DFT results

crystal, space group, case, theory, remark, result, observed
ScVO2Cl2, Pmm2, -, r2SCAN+rVV10, -, net magnetization 0.33 μB per atom, -
α-PtO2, P63mc, -, DFT-LDA, -, atomic volume 11.1 Å³ per atom, -
magnesium molybdenum nitride (MgMoN2), P63/mmc, -, HSE06 hybrid DFT, -, calculated energy gap 1.27 eV, -
Hg4SSeTe2, P3m1, -, r2SCAN+SOC, -, heat of formation -0.21 eV/atom, -
barium aluminum tantalum oxide (Ba2AlTaO6), Fm-3m, at 2 GPa, DSH, -, calculated energy gap 6.42 eV, -
SnSiO4, Pmn21, -, PET-OMat-S (machine-learned potential), -, atomic volume 10.2 Å³ per atom, -
intermetallic IrPt2Al2, P-3m1, at 10 GPa, vdW-DF3-opt1, -, atomic volume 14.5 Å³ per atom, -
CaScAu2Pb2, P-3m1, -, r2SCAN meta-GGA, -, lowest zone-center optical phonon frequency (negative if imaginary) 41.54 cm-1, -
lanthanum palladium silicide (LaPd2Si), R-3m, -, DFT (PBEsol), -, heat of formation -0.85 eV/atom, -
TiSi2C3, P3m1, -, GW (G₀W₀@r2SCAN), -, calculated energy gap 1.86 eV, -
Ga2S2Te, Cc, +3% strain applied along the [100] axis, DFT (PBEsol), -, atomic volume 25.6 Å³ per atom, -
intermetallic Ni2AuAg, Fm-3m, -, DFT-LDA, -, lowest zone-center optical phonon frequency (negative if imaginary) 145.0 cm-1, -
Cr2CP2, C2/m, keeping the V2CP2 lattice, HSE06+D3(BJ), -, lowest zone-center optical phonon frequency (negative if imaginary) 153.5 cm-1, -
SiSSe, C2/m, at 2 GPa, rVV10, -, lowest zone-center optical phonon frequency (negative if imaginary) 83.78 cm-1, -
MgAlGaSnAs4, I-4, -, HSE06 hybrid DFT, -, calculated E_g (direct) 1.504 eV, -
hafnium platinum silicide (HfPtSi), F-43m, "uniaxially strained by +2% along [001], zero transverse strain", r2SCAN meta-GGA, -, mean nearest-neighbour (NN) spacing 2.643 Å; shortest Si–neighbor distance in the first coordination shell 2.643 Å; maximum first-shell bond length around silicon 2.643 Å, -
NiO, R-3m, -1.5% uniaxial strain along [11-20], HSE06 hybrid DFT, -, atomic volume 9.0 Å³ per atom, unstrained NiO (Fm-3m): volume = 9.08 Å³/atom (diffraction)
BaTeSe2, P4mm, -, PET-OMAD-S (machine-learned potential), -, Hill-averaged shear modulus G_H 18.09 GPa; Young's modulus E in the Hill approximation 46.66 GPa; elastic constant C11 87.35 GPa; elastic constant C12 39.43 GPa; elastic constant C13 12.86 GPa; elastic constant C33 50.46 GPa, -
wurtzite InSb, P63mc, +1.5% shear strain between [0001] and [1-100], PBEsol+D3(BJ), -, lowest zone-center optical phonon frequency (negative if imaginary) 23.16 cm-1, -
intermetallic WRh7, Fm-3m, -, DFT (PBEsol), -, heat of formation -0.12 eV/atom, -
intermetallic TiMnIrNi, Pmmm, -, r2SCAN meta-GGA, not the ground state, DOS within ~0.2 eV of E_F 0.462 states/eV per atom; ⟨v_F⟩ 3.949 10⁵ m/s; spin polarisation in the vicinity of the Fermi level -72.77 %; maximum local spin moment 3.664 μB, -
scandium tantalum oxide (ScTaO4), P21/c, -, MGGAC, -, electron effective mass 0.70 m₀, -
Ti2Pt2GeSn, R3m, -, DFT (PBEsol), without LO-TO splitting, highest phonon wavenumber at q = 0 (without LO–TO splitting) 290 cm-1, -
InSbO4, F-43m, -, vdW-DF2, -, atomic volume 32.4 Å³ per atom, -
Ti2S4Br3Cl, P1, -, rVV10, -, B_0 27 GPa, -
orthorhombic FeSe2, -, at 4 GPa, PET-OMAD-S (machine-learned potential), without LO-TO splitting, highest phonon wavenumber at q = 0 (without LO–TO splitting) 322 cm-1, -
hafnium selenide (HfSe2), R-3m, -, rev-vdW-DF2, -, lowest zone-center optical phonon frequency (negative if imaginary) 97.75 cm-1, -
In2Ga2PSbAs2, Pm, -, r2SCAN+SOC, -, heat of formation -0.33 eV/atom, -
lithium scandium tantalum oxide (LiSc2TaO6), P21/c, -, r2SCAN meta-GGA, -, mean distance d_avg of the 8 nearest atoms from the Sc site 2.351 Å, -
calcium cadmium zinc selenide (CaCd2Zn2Se5), R3m, -, HSE06 hybrid DFT, -, lowest zone-center optical phonon frequency (negative if imaginary) 16.08 cm-1, -
Cs2MnCl5Br, I4mm, -, r2SCAN0, -, atomic volume 30.9 Å³ per atom, -
Li2BiSbS4, P2/m, -, r2SCAN+D3(BJ), doubtful, electron effective mass 0.30 m₀, -